First-principles data

1. tetragonal YCoGa5 (space group P4/mmm), at a pressure of 1.5 GPa: r²SCAN mean atomic volume 16.7 Å^3/atom
2. lonsdaleite (C): GFN1-xTB (tight binding) mean atomic volume 5.6 Å^3/atom; vs experimental value: volume = 5.56 Å³/atom (diffraction)